First-principles data

crystal, symmetry, expt., method, remark, volume [Å³/atom]
HfNb5C4, C2/m, -, SevenNet-0 (machine-learned potential), -, 13
silver antimony sulfide (AgSbS2), P2/c, AgSbS2 (C2/c): volume = 23.17 Å³/atom (diffraction), MACE-MPA-0 (machine-learned potential), -, 23
HgAlSCl, P3m1, -, r2SCAN+D3(BJ)-ATM, doubtful: it relaxed to a cell whose proportions differ from the given one's by over 8%, 26
YCu2O4, I41/a, -, GGA-PBEsol, -, 11
CsLiCdSe2, I-4m2, -, HSE06, -, 29
CaMgGe4O10, Pmc21, -, rigid-ion Morse (force field), -, 11
YSc2Al2N5, C2/m, -, SevenNet-0 (machine-learned potential), -, 11
SrPtAl6, P4/mmm, -, LDA, -, 19
Sc2PdCuAl4, Amm2, -, r²SCAN, -, 17
MgIn6Sn2, P-3m1, -, MACE-MPA-0 (machine-learned potential), -, 27
V4Cu3Ni, Fmm2, -, SevenNet-l3i5 (machine-learned potential), -, 12
ordered Hg0.8Zn0.2Se0.4Te0.6, Imm2, -, GGA-PBEsol, -, 31